| Formula | Space group | System | Theory | Volume per atom [Å³/atom] | experiment |
|---|---|---|---|---|---|
| ordered K₀.₅Li₀.₅Se | No. 194 | - | SevenNet-0 (machine-learned potential) | 28.0 | - |
| GeO2 | C2221 | - | PET-OMat-S (machine-learned potential) | 16.9 | GeO2 (P42/mnm): volume = 9.21 Å³/atom (diffraction) |
| wurtzite AlP | P63mc | - | GGA-PBE | 20.9 | - |
| Ni₂SiY | No. 194 | - | GGA-PBE | 14.8 | - |
| Ta3SbSe10 | Pmm2 | - | RPBE | 33.0 | - |
| normal spinel Mg2SnO4 | Fd-3m | - | r²SCAN | 11.2 | - |
| Cd₂DyFe₄ | No. 140 | - | GGA-PBE | 17.6 | - |
| lanthanum lutetium oxide | No. 167 | at 4 GPa | PET-MAD-S 1.6 (machine-learned potential) | 14.1 | - |